DFT results

With GGA-PBEsol, we obtain for HgPbSnO₂Cl₂ (space group Cm, monoclinic) a static dielectric constant κ of 28.
With vdW-DF3-opt2, we obtain for Ag₂Au₂ZrScMg₂ (space group P-4m2, tetragonal) a mean atomic volume of 19 Å3/atom.
Calculations on YAgS2 (space group P3m1) with PET-OMAD-S (machine-learned potential) yield a B_0 of 69 GPa.
Calculations on TaSi2C3 (space group P3m1) with LDA+SOC yield a density of states N(E) averaged over approximately E_F ± 0.2 eV of 0.417 states/eV per atom.
Calculations on zinc-blende GaN (space group F-43m) with HSE06 yield a theoretical minimum direct energy gap of 3.057 eV. In the lab, it shows a band gap of 3.28 eV.
With rVV10, we obtain for Zr₃TiS₅Se₃ (space group P3m1, trigonal) a mean atomic volume of 24 Å3/atom.
Calculations on ScTlF₆ (space group R-3, rhombohedral) (+3.6% uniaxial deformation along [0001], cell otherwise fixed) with M06-SX yield a theoretical energy gap of 6.7 eV.
With r²SCAN, we obtain for Ta3ZrN4 (space group P-6m2) a mean atomic volume of 11 Å3/atom.